DFT results

## calcium stannate in R-3, No. 148
HSE06+D3 results
computed min. direct gap: 5.31 eV
computed band gap with SOC: 5.02 eV
calculated density: 5.28 g/cm3
E_compound − E_competing phases: 23 meV atom⁻¹
lab value: band gap 4.4 eV (powder, optical absorption); CaSnO3 (perovskite type, Pnma): density 5.572 g/cm³ (X-ray cell volume)

## Al2Te3 in Cc
r²SCAN+rVV10 results
computed VBM–CBM gap: 1.71 eV
lab value: Al2Te3 (phase not stated): band gap 2.4 eV

## ScFe6Al6 in Immm, No. 71
r²SCAN+DMFT at 600 K with a fixed double counting results
sensitivity of the electrical resistivity to a factor-of-ten decrease in the assumed scattering rate: 9 %
S²σ (paramagnetic, DMFT, T = 600 K): 0.0 μW/(cm K²)
paramagnetic-state electron thermal conductivity at 600 K from dynamical mean-field theory: 10.9 W/(m·K)

## KScSe2 in R-3m, No. 166
TASK results
computed min. direct gap minus Eg (TASK mGGA): 0.47 eV

## MgGeAs2 in I-42d
PBEsol, with HSE06's band energies results
acoustic-phonon contribution to the hole resistivity, to the nearest 5%: 5 %
hole transport relaxation time τh: 120 fs
c-axis hole mobility (tetragonal, trigonal or hexagonal crystal): 940 cm²/Vs
hole mobility μh along the most favorable axis, calculated with full matrix elements: 940 cm²/Vs
abs(S) at nh = 10¹⁸ cm⁻³ (same model): 310 μV/K
valence-band DOS mass m*_DOS based on HSE06 band energies: 0.33 m0

## Ni2Se3 in P-31c, No. 163
G0W0 from r²SCAN results
G0W0 electron lifetime at 2 eV: 2.3 fs
G₀W₀ IMFP for 2 eV electrons: 0.6 nm
G₀W₀ IMFP for 5 eV electrons: 1.5 nm
G0W0 quasiparticle lifetime of holes 2 eV below the Fermi level: 4.7 fs
hot-hole inelastic mean free path λh at 2 eV from one-shot GW: 0.4 nm

## CaGa2O4 in P21/m
r²SCAN results
volume per atom: 11.3 Å³/atom
lab value: CaGa2O4 (P21/c): volume 13.29 Å³/atom (diffraction)

## BaZnO2 in P3121
r²SCAN results
calculated density: 5.80 g/cm3
E_compound − E_competing phases: -11 meV atom⁻¹
cohesive energy per atom: 4.56 eV per atom

## NaLaNb4O12 in I4/mmm, No. 139
r²SCAN results
electronic contribution to the dielectric constant from r2SCAN: 5.50

## Bi2GeTe4 in R-3m, No. 166
HSE06+D3 results
volume per atom: 30.4 Å³/atom
lab value: volume 29.61 Å³/atom (diffraction)

## V5C2 in C2/m, No. 12
r²SCAN results
volume per atom: 11.3 Å³/atom

## Ag2GeS3 in Cmc21
AMSET without the carriers' screening of phonons (r²SCAN's bands fitted to HSE06's, with spin-orbit coupling) results
n-type carrier mobility at 600 K computed with AMSET: 81 cm²/Vs
(S²σ)_max (n-type, T = 600 K, AMSET): 4.2 μW/(cm K²)
AMSET-predicted Seebeck coefficient α at 600 K for 10¹⁹ cm⁻³ electron doping: -198 μV/K
peak n-type ZT at 600 K with an assumed lattice thermal conductivity: 0.21
μe (AMSET, 600 K, second-best axis): 75 cm²/Vs
polar optical phonon scattering rate of electrons in the pure crystal at 600 K: 83.5 per ps